DFT results

We ran revPBE on KBiS2 (Imma) and found that its volume is 28.0 Å3/atom. When KBiS2 (R-3m) is measured, the volume is 27.18 Å³/atom (293 K, diffraction). We ran rigid-ion Morse (force field) on ZnO (Cmc21) and found that its volume is 11.6 Å3/atom. Experiment gives ZnO (P63mc) a volume of 11.90 Å³/atom (293 K, diffraction).